Compound & Space group & System & Method & Result & experiment \\
\hline
Au$_{3}$BiIn$_{2}$ & Cmcm & (010)-oriented surface, 7.7 Å film & r2SCAN meta-GGA & calculated E$_{gap}$ 0.00 eV & - \\
CFe$_{2}$Si$_{2}$Y$_{2}$ & C2/m & - & DFT-LDA & DOS near E$_{F}$ (about ±0.4 eV) 0.487 states/eV per atom & - \\
Mo$_{4}$Se$_{10}$W & Cm & 2D form, 1 layer & r2SCAN+D3(BJ) & valence band maximum below the vacuum level 5.50 eV & - \\
CaGaRh$_{2}$Si & I4mm & - & r2SCAN meta-GGA & formation energy per atom -0.93 eV atom⁻¹ & - \\
lanthanum tribromide & - & thin (0001)-oriented layer, about 11 Å thick & HSE06 hybrid DFT & calculated E$_{gap}$ 4.53 eV & - \\
Br$_{2}$H$_{2}$O$_{2}$PbSr & Cm & (010)-oriented surface, 10.1 Å film & DFT-LDA & conduction band minimum below the vacuum level 2.71 eV & - \\
Ga$_{3}$InN$_{4}$ & R3m & neutral vacant gallium site (VGa) (site 1 of 3), 32-atom cell & r2SCAN meta-GGA & largest atomic spin magnetic moment 0.579 Bohr magnetons & - \\
SiO2 & P212121 & Mg substituting for Si (site 2 of 2), 1 in 16 & DFT (PBEsol) & energy of substitution 6.92 eV & - \\
Au$_{14}$InPd & Amm2 & neutral palladium-on-gold antisite defect (PdAu) (site 3 of 7), 32-atom cell, from the pure elements & DFT (PBEsol) & energy of formation -0.26 eV & - \\
ClH$_{2}$O$_{2}$Yb & P2$_{1}$/m & sulfur at the chlorine position (SCl), 1 in 4 & r2SCAN meta-GGA & lattice parameter a 6.300 Å; cell parameter along the b axis 3.573 Å; unit-cell edge length c 6.658 Å; mean distance between the dopant and its 3 nearest neighbours 2.206 Å; ΔV$_{atom}$/V$_{atom}$ 4.954 % & - \\
AsNb$_{4}$P$_{7}$Ta$_{4}$ & Cm & neutral vacant niobium site (VNb) (site 4 of 4), 32-atom cell & r2SCAN+SOC & DOS near E$_{F}$ (about ±0.4 eV) 0.348 states/eV per atom & - \\
B$_{3}$Nb & C2/c & - & HSE06 hybrid DFT & DOS near E$_{F}$ (about ±0.4 eV) 0.192 states/eV per atom & - \\
S$_{2}$Se$_{5}$Y$_{5}$ & C2/m & phosphorus at the sulfur position (PS), 1 in 6 & HSE12 & DOS near E$_{F}$ (about ±0.4 eV) 0.107 states/eV per atom & - \\
SrCoGe2O6 & C2/c & - & HSE06 hybrid DFT & lattice parameter a 10.28 Å; cell parameter along the b axis 9.289 Å; unit-cell edge length c 5.508 Å; density ρ 5.087 g/cc; mean nearest-neighbour distance 1.848 Å; cell angle beta (conventional cell) 105.7 deg & a = 10.256, b = 9.297, c = 5.47 Å (300 K, neutron powder diffraction, on the paper's own axes) \\
HfOsP & P31m & neutral osmium-on-hafnium antisite defect (OsHf), 27-atom cell, from the pure elements & DFT (PBEsol) & energy of formation 3.20 eV & - \\
InGa4AlP6 & Pmm2 & neutral Al-on-Ga antisite (site 4 of 4), 24-atom cell & DFT-LDA & calculated largest E$_{g}$ near the Fermi energy 1.367 eV; calculated energy separation between the highest filled and lowest empty states 1.367 eV & - \\